First-principles data

* LiTiPtGa [P4/nmm]: PBEsol atomic volume 15 Å3/atom
* Ni₃Cu₂Ga intermetallic [Cmmm, orthorhombic]: r2SCAN atomic volume 11 Å3/atom
* Ag₂CuSn intermetallic [Fm3̄m, cubic]: AM05 atomic volume 17 Å3/atom
* AgPtCu₂ intermetallic [P2/c, monoclinic]: PET-MAD-S 1.6 (machine-learned potential) atomic volume 14 Å3/atom
* Cr₃Al₂B₂ (chromium aluminum boride) [Cmmm, orthorhombic], (001) plane strained biaxially by +2%: PBEsol (remark: not the ground state) atomic volume 11 Å3/atom
* Zn₂SSe [R3m, rhombohedral], external pressure of 4.5 GPa: r2SCAN atomic volume 20 Å3/atom
* WSSe [P3m1, trigonal]: GFN1-xTB (tight binding) (remark: doubtful: it relaxed to a cell whose proportions differ from the given one's by over 8%) atomic volume 18 Å3/atom
* KInSe2 [I-42d]: M06-SX atomic volume 32 Å3/atom; vs measured: KInSe2 (C2/c): volume = 31.17 Å³/atom (diffraction)
* RbK5P2 [P3m1]: PET-OMat-S (machine-learned potential) atomic volume 37 Å3/atom
* Mn₃PtNi₂ intermetallic [Pmma, orthorhombic]: PBEsol atomic volume 13 Å3/atom
* Sc₄N₂Te₃ [Pnma, orthorhombic], under uniaxial strain of -3% in the [100] direction: PET-MAD-S 1.6 (machine-learned potential) atomic volume 22 Å3/atom
* NiAg2 [C2/m], at 16 GPa: PBEsol atomic volume 13 Å3/atom
* Cs2CoSeSF [Cm], +1% uniaxial strain along [11-20]: PET-OMat-S+D3(BJ) (machine-learned potential) atomic volume 23 Å3/atom
* Ti2Cr2C3 [C2/m]: SevenNet-l3i5 (machine-learned potential) atomic volume 10 Å3/atom
* Ba₂RuZnN (barium ruthenium zinc nitride) [P4/mmm, tetragonal]: PBEsol atomic volume 24 Å3/atom
* ScTa5 [P-62m], at 1 GPa: r2SCAN+SOC atomic volume 19 Å3/atom